{"compound": "CoPSe (cobalt phosphoselenide)", "space_group": "P2_13", "method": "HSEsol", "calculated band gap [eV]": 1.69}
{"compound": "V3Ta2WC6", "space_group": "P4mm", "method": "PBEsol+DMFT", "calculated band gap [eV]": 0.00}
{"compound": "Ta2Si (ditantalum silicide)", "space_group": "I4/mcm", "system": "biaxially strained by -1.5% in the (001) plane", "lab value": "unstrained Ta2Si (I4/mcm): band gap 0 eV (metallic, no gap)", "method": "PBEsol+SOC", "calculated band gap [eV]": 0.00}
{"compound": "francium calcium zinc iodide Fr2CaZnI6", "space_group": "P-3m1", "method": "HSE06", "calculated band gap [eV]": 3.13}
{"compound": "CsLiMnTe2", "space_group": "I-4m2", "system": "+0.8% biaxial strain in the (001) plane", "method": "PBEsol+DMFT", "remark": "not the ground state", "calculated band gap [eV]": 2.65}
{"compound": "VF5 (vanadium pentafluoride)", "space_group": "Cc", "system": "pressurized to 0.5 GPa", "method": "DD-r2SCANH", "calculated band gap [eV]": 8.27}
{"compound": "Sr6SeTe5", "space_group": "C2/m", "method": "r2SCAN0", "calculated band gap [eV]": 3.31}
{"compound": "rutile-type iridium oxide", "system": "[100] axis strained uniaxially by -2%", "lab value": "unstrained IrO2 (rutile, P42/mnm): band gap 0 eV (metallic, no gap)", "method": "WC", "calculated band gap [eV]": 0.00}
{"compound": "cesium thallium indium iodide CsTlIn2I4", "space_group": "P2/m", "system": "+1% strain along [010], no Poisson relaxation", "method": "mTASK", "calculated band gap [eV]": 3.80}
{"compound": "gallium aluminum oxide GaAlO3", "space_group": "R3c", "lab value": "GaAlO3 (alloy, R-3c): band gap 6.45 eV (film, XPS energy-loss onset)", "method": "mBJ", "calculated band gap [eV]": 5.95}
{"compound": "palladium tin sulfide Pd3Sn2S2", "space_group": "R-3m", "method": "WC", "calculated band gap [eV]": 0.00}
{"compound": "silver indium gallium sulfide Ag2InGaS4", "space_group": "I-42m", "method": "TASK", "calculated band gap [eV]": 1.62}
{"compound": "SrSi2 (strontium disilicide)", "space_group": "P6_3mc", "system": "cell parameters taken from BaSi2", "lab value": "unstrained SrSi2 (P4332): band gap 0.04 eV (polycrystal, electrical transport)", "method": "HISS+SOC", "calculated band gap [eV]": 0.00}
{"compound": "Rb2NaInI4", "space_group": "P2/m", "system": "+1.5% biaxial strain in the (100) plane, other dimensions held", "method": "r2SCAN+D3(BJ)-ATM", "calculated band gap [eV]": 3.14}
{"compound": "CuGe2P3", "space_group": "Imm2", "lab value": "CuGe2P3 (phase not stated): band gap 0.9 eV (298 K)", "method": "vdW-DF2", "calculated band gap [eV]": 0.00}
{"compound": "lutetium osmium aluminum boride LuOs2Al2B", "space_group": "P4/mmm", "method": "HSE06", "calculated band gap [eV]": 0.00}
{"compound": "CuBiOTe", "space_group": "P4/nmm", "system": "[100] axis strained uniaxially by +0.75%", "lab value": "unstrained CuBiOTe (P4/nmm): band gap 0.4 eV (optical measurement)", "method": "HSEsol+SOC", "calculated band gap [eV]": 0.20}
{"compound": "Cs2TeN2", "space_group": "R-3m", "method": "DD-RSH-CAM", "calculated band gap [eV]": 3.09}
{"compound": "AuAsTe4", "space_group": "C2/m", "system": "[100] axis strained uniaxially by -1.5%", "method": "optB86b-vdW", "calculated band gap [eV]": 0.00}
{"compound": "tin lead silicide Sn2Pb3Si3", "space_group": "Cmm2", "system": "biaxially strained by +0.5% in the (001) plane", "method": "PBEsol+D3(BJ)", "calculated band gap [eV]": 0.00}
{"compound": "Ga4Te3Se", "space_group": "Pm", "system": "+3% shear strain between [100] and [010]", "method": "RS-DDH", "calculated band gap [eV]": 1.06}
{"compound": "intermetallic LiScAuGa", "space_group": "F-43m", "method": "QSGW", "calculated band gap [eV]": 0.71}
{"compound": "K2AlO2F", "space_group": "P-3m1", "method": "r2SCAN+rVV10", "calculated band gap [eV]": 5.04}
{"compound": "Ba2C2Te", "space_group": "C2/m", "method": "HSE06", "calculated band gap [eV]": 2.33}
{"compound": "scheelite-type lutetium orthovanadate", "system": "biaxially strained by -0.5% in the (110) plane", "lab value": "unstrained LuVO4 (I41/amd): band gap 3.79 eV (normal-incidence reflectance maximum)", "method": "HSE06", "calculated band gap [eV]": 4.15}
{"compound": "Rb2PdSeS", "space_group": "C2/m", "method": "HSE06", "calculated band gap [eV]": 2.09}
{"compound": "W4Se5STe2", "space_group": "P1", "method": "HISS", "calculated band gap [eV]": 1.42}
{"compound": "Na3Sr3AsSb2", "space_group": "P-62m", "method": "PBEsol", "calculated band gap [eV]": 1.00}
{"compound": "HfTeSe4", "space_group": "C2/m", "method": "RS-DDH", "calculated band gap [eV]": 0.84}
{"compound": "silver tin gallium fluoride AgSnGaF6", "space_group": "P312", "system": "pressurized to 10 GPa", "method": "LDA", "calculated band gap [eV]": 2.30}
{"compound": "InAlS2", "space_group": "Cm", "method": "HSE06", "calculated band gap [eV]": 1.35}
{"compound": "Rb4HI3", "space_group": "Pm-3m", "method": "HSE06", "calculated band gap [eV]": 3.55}